compound; symmetry; method; result; observed
NaPb₃; I4/mmm; r2SCAN; net magnetic moment μ 0.00 μB/atom; -
K2Pb2O3; I213; r2SCAN; V/N 21.5 Å3/atom; volume = 21.31 Å³/atom (diffraction)
stillwellite-type lead borophosphate; -; HSE06; calculated VBM–CBM gap 6.01 eV; -
RbMn₃ScTe₅; P2₁; r2SCAN+rVV10; "current spin polarization along the optimal direction 0.0 %; maximum altermagnetic spin splitting 0.00 eV; average altermagnetic spin splitting 0.000 eV; energy of the lowest non-altermagnetic order relative to the lowest altermagnetic order -11.5 meV per magnetic atom"; -